Computed values

HSE06@PBE gives wurtzite gallium phosphide (-0.75% biaxial strain in the (0001) plane) a calculated smallest direct gap of 2.278 eV. When GaP (P63mc) is measured, the band gap is 2.19 eV (nanostructure, film, 10 K, photoluminescence excitation).
B3LYP gives rhombohedral BaAl2ZrO6 [R32] a calculated smallest direct gap of 4.938 eV.
hybrid DFT (HSE06) gives tetragonal TiO2 (titanium dioxide) [P42/mnm] (on the lattice of GeO2) a calculated smallest direct gap of 3.510 eV. In the lab, unstrained TiO2 (rutile, P42/mnm) shows a smallest direct gap of 3.2 eV.
r2SCAN0 gives monoclinic GeSiO4 [P21] (on the lattice of SnSiO4) a calculated smallest direct gap of 7.308 eV.
RPBE predicts that tetragonal HfZrGeTiO8 [I-4] (on the lattice of HfZrGeSiO8) has a calculated smallest direct gap of 3.528 eV.
PBE0@PBE gives monoclinic SnGe2O6 [C2] (-1% biaxial strain in the (010) plane) a calculated smallest direct gap of 5.107 eV.
HSE06@PBE predicts that trigonal GaAl2As3 [P3m1] (+1.5% biaxial strain in the (0001) plane, other dimensions held) has a calculated smallest direct gap of 1.568 eV.
DFT (PBE) predicts that orthorhombic MgHgF4 [Cmmm] (+1.6% biaxial strain in the (100) plane, other dimensions held) has a calculated smallest direct gap of 2.290 eV.
DFT (LDA) predicts that monoclinic SnSi5C6 [C2] (+2.4% biaxial strain in the (100) plane, other dimensions held) has a calculated smallest direct gap of 1.445 eV.
vdW-DF-cx predicts that w-BN [P63mc] has a calculated smallest direct gap of 8.325 eV. When BN (hexagonal (layered), P63/mmc) is measured, the smallest direct gap is 6.42 eV (film, 300 K, photocurrent excitation spectroscopy).
r2SCAN+rVV10 gives RbNaO8I2 [R3m] a calculated smallest direct gap of 2.979 eV.
GFN1-xTB (tight binding) gives wurtzite BP [P63mc] (+0.5% biaxial strain in the (0001) plane) a calculated smallest direct gap of 2.608 eV. Experimentally, BP (F-43m) has a smallest direct gap of 4.25 eV (film, photo- and electroreflectance).
DFT (r2SCAN) gives Cu3NbTe2S2 [Cmm2] (on the lattice of Cu3NbSe2S2) a calculated smallest direct gap of 1.518 eV.
DFT (PBE) predicts that ZrTiO4 [P-4m2] has a calculated smallest direct gap of 2.443 eV. As measured, ZrTiO4 (alloy, Pbcn) has a band gap of 3.65 eV (diffuse reflectance at room temperature).
DFT (LDA) predicts that monoclinic GeSi7 [Cm] (started as Cm) has a calculated smallest direct gap of 0.869 eV.
hybrid DFT (HSE06) predicts that rhombohedral Sc2F3Br3 [R3] has a calculated smallest direct gap of 4.650 eV.
DFT (LDA) gives cubic Rb3LiO2 [Pn-3m] a calculated smallest direct gap of 0.992 eV.
HSE06@PBE predicts that Rh2S3 [R-3c] (at 3 GPa) has a calculated smallest direct gap of 1.328 eV. Measurements on Rh2S3 (orthorhombic, Pbcn) at ambient pressure find a band gap of 0.8 eV (thermal gap).
PBEsol+D3(BJ) predicts that orthorhombic Na2ZnS2 [Ibam] has a calculated smallest direct gap of 2.250 eV.
HSEsol predicts that monoclinic TaNbO5 [Pm] (+2% uniaxial strain along [001]) has a calculated smallest direct gap of 4.211 eV.
GW (G0W0 from PBEsol) predicts that cubic Na3OCl [Pm-3m] (+2% biaxial strain in the (111) plane) has a calculated smallest direct gap of 3.963 eV.
GW (G0W0 from PBE) predicts that cubic AlSb (aluminum antimonide) [F-43m] (at 4.5 GPa) has a calculated smallest direct gap of 2.830 eV. Measurements on AlSb (zincblende, F-43m) at ambient pressure find a smallest direct gap of 2.3 eV (0 K, at zone centre).
DFT (LDA) predicts that δ-gallium oxide (at 20 GPa) has a calculated smallest direct gap of 3.030 eV. When Ga2O3 (β, C2/m) at ambient pressure is measured, the smallest direct gap is 4.9 eV (ARPES).
B3LYP predicts that trigonal Pb3HfZr2Se9 [P3m1] (at 2 GPa) has a calculated smallest direct gap of 1.445 eV.
HSE06@PBE predicts that BaSrHf2O6 [Fm-3m] (+3% biaxial strain in the (001) plane, other dimensions held) has a calculated smallest direct gap of 5.223 eV.
PBE0 predicts that matlockite (PbFCl) [P4/nmm] (at 4 GPa) has a calculated smallest direct gap of 5.389 eV. In experiments on PbFCl (P4/nmm) at ambient pressure, the optical gap is 4.59 eV (single crystal, transmission edge).
hybrid DFT (HSE06) predicts that a 2D sheet of PbO (lead(II) oxide) has a calculated smallest direct gap of 3.367 eV.
DFT (r2SCAN) gives Na3AuH4O4 [Cm] a calculated smallest direct gap of 0.478 eV.
DFT (PBE) predicts that trigonal GaAl2N3 [P3m1] (P3m1 order with 17% unlike pairs) has a calculated smallest direct gap of 3.110 eV. In experiments on GaAl2N3 (alloy, P63mc), the band gap is 4.87 eV (film, optical transmittance and reflectance).
PBE+U predicts that cubic Pb2HfTiO6 [Fm-3m] (+2.25% biaxial strain in the (001) plane) has a calculated smallest direct gap of 2.244 eV.
DFT (LDA) predicts that trigonal BeCl2 (beryllium chloride) [P-3m1] has a calculated smallest direct gap of 6.181 eV.
DFT (PBEsol) gives Sn2GeSi3N8 [Pm] (+2.4% biaxial strain in the (001) plane) a calculated smallest direct gap of 1.886 eV.